Computed values

DFT-PBE gives face-centered cubic Ni a volume per atom of 10.9 Å^3/atom. As measured, it has a volume of 10.94 Å³/atom (293 K, diffraction).
DFT (LDA) gives cesium niobium sulfide (CsNbS₃) (Pm3̄m, #221) a volume per atom of 22.6 Å^3/atom.